C8H6O4 (P21/c): calculated and measured properties

Volume
- expt.: 9.52 Å³/atom (173 K, diffraction)
- calculated, r2SCAN+rVV10: 9.07 Å³/atom